DFT results

LaPbAlZrO6 [F-43m]
functional: LAK
calculated band gap: 3.90 eV

kagome LuMn6Sn6 [P6/mmm], spins ferromagnetic
functional: DFT-PBEsol
calculated band gap: 0.00 eV

AuBiOSe [R3m]
functional: DFT-r2SCAN
calculated band gap: 0.00 eV

ordered Hg₀.₅Zn₀.₅Se [P3m1]
functional: DFT-HSE06
calculated band gap: 0.82 eV

BaSrHfZrO₆ [F4̄3m], on the lattice of BaSrHfTiO6
functional: DFT-PBE
calculated band gap: 3.58 eV

Rb6BiAs [P4/mmm], at 6 GPa
functional: PBE+D3(BJ)
calculated band gap: 1.09 eV

Cd₅ZnS₆ [R3]
functional: PBE0@PBE
calculated band gap: 2.96 eV

Ga₂AlP₃ [P3m1]
functional: GW (G0W0@PBE)
calculated band gap: 2.22 eV

kesterite Ag₂ZnSiSe₄, +1% uniaxial strain along [100]
functional: DFT-PBE
calculated band gap: 0.76 eV

B4N3P [P-6m2]
functional: HSE06@PBE
calculated band gap: 0.38 eV

paraelectric LiTaO₃
functional: HSE06@PBE
calculated band gap: 5.10 eV
observed: LiTaO3 (R3c): band gap 4.5 eV (UV absorption edge)

BiSbSe₂Te [R3m]
functional: r2SCAN+rVV10
calculated band gap: 0.45 eV
observed: BiSbSe2Te (phase not stated): band gap 0.3 eV (single crystal, approximate, bulk gap of topological insulator)

BaNi₂As₂ [C2/m], +0.8% biaxial strain in the (001) plane
functional: WC
calculated band gap: 0.00 eV
observed: unstrained BaNi2As2 (C2/m): band gap 0 eV (a metal, no gap)

C40 CrSi₂, -1.5% biaxial strain in the (0001) plane
functional: DFT-HSE06
calculated band gap: 1.43 eV
observed: unstrained CrSi2 (C40, P6222): band gap 0.35 eV (thermal gap, resistivity and Hall effect)

Ca4NSbBr2 [I-4m2]
functional: DFT-PBEsol
calculated band gap: 1.32 eV

Hf₃Nb₃C₄ [P3m1], at 4 GPa
functional: SCAN
calculated band gap: 0.00 eV

TlGaTe2, sheet, -0.75% uniaxial strain in its plane, at right angles to a shortest lattice vector
functional: DFT-PBE
calculated band gap: 0.60 eV

SnSi₅ [P2/m]
functional: PW91
calculated band gap: 0.00 eV

RbTlPtI₆ [F4̄3m]
functional: DFT-PBEsol
remark: doubtful: the gap is so narrow that the bands may be crossed or inverted
calculated band gap: 0.10 eV

ordered CdS₀.₅Se₀.₅ [P4̄m2], -1% uniaxial strain along [100]
functional: PBEsol+D3
calculated band gap: 0.88 eV

ScGe₂SbS₅ [P3m1]
functional: DFT-HSE06
calculated band gap: 1.06 eV

Ru₃Ni [Pmmm], at 7.5 GPa
functional: PW91
calculated band gap: 0.00 eV

MgAg₂In [Fm3̄m], -3% uniaxial strain along [111]
functional: DFT-PBEsol
calculated band gap: 0.00 eV

KMgBi [P4/nmm]
functional: WC
calculated band gap: 0.48 eV
observed: band gap 0.02 eV (single crystal, 5.2 K, scanning tunnelling spectroscopy)

AlB₂P₂Sb [P3m1]
functional: DFT-PBEsol
calculated band gap: 0.32 eV

Ga2SeS [Pmn21]
functional: HSE06@PBE
calculated band gap: 2.10 eV

ordered Si₀.₅Sn₀.₅ [Cm]
functional: HSE06+D3(BJ)
remark: doubtful: the step to a band edge, which was taken from another method's bands, may not hold here
calculated band gap: 0.00 eV

Bi2Sb2Se3Te3 [Cm]
functional: rev-vdW-DF2
calculated band gap: 0.25 eV

PdSe [P6₃/mmc], +2% uniaxial strain along [0001], other dimensions held
functional: DFT-PBE
calculated band gap: 0.00 eV
observed: PdSe (B34, P42/m): band gap 0.2 eV (polycrystal, thermal gap, n-type)

GaBiO₄ [P3₁21], +3% biaxial strain in the (0001) plane
functional: HSE06@PBE
calculated band gap: 2.39 eV

GaAlSe₃ [C2/m]
functional: DFT-PBE
remark: doubtful: the gap is so narrow that the bands may be crossed or inverted
calculated band gap: 0.13 eV

Sn₃PtSe₈ [P3̄m1]
functional: DFT (LDA)
calculated band gap: 0.00 eV